Computed values

Sc2Co3Si in P63/mmc, #194 by r²SCAN => enthalpy of formation -0.52 eV per atom
Ba24AgN8F23 in P1, #1 by r²SCANh => enthalpy of formation -2.76 eV per atom
CeCuSi in P63/mmc, #194 by r²SCAN => enthalpy of formation -0.64 eV per atom
InWO4F in C2/c, #15 by r²SCAN => enthalpy of formation -2.29 eV per atom
Ba2CoSi in R3m, #160 by r²SCAN => enthalpy of formation -0.17 eV per atom
Ba12Ru3O17 in Immm by r²SCAN => enthalpy of formation -2.46 eV per atom
Sc2SiAs in Cmcm by r²SCAN+rVV10 => enthalpy of formation -1.22 eV per atom
Ni2SiO4 in Fd-3m by HSE06 => enthalpy of formation -2.10 eV per atom; vs experimental value: formation enthalpy -1390 kJ/mol (powder, 298.15 K)
BaPaN2 in P4/nmm, #129 by r²SCAN+rVV10 => enthalpy of formation -1.38 eV per atom
Ti8C3N4 in P4332 by r²SCAN => enthalpy of formation -1.53 eV per atom
BaY4AcO8 in Pmn21, #31 by r²SCAN => enthalpy of formation -3.54 eV per atom
K4Pd2GeSi9S24 in P4/n by r²SCAN => enthalpy of formation -0.88 eV per atom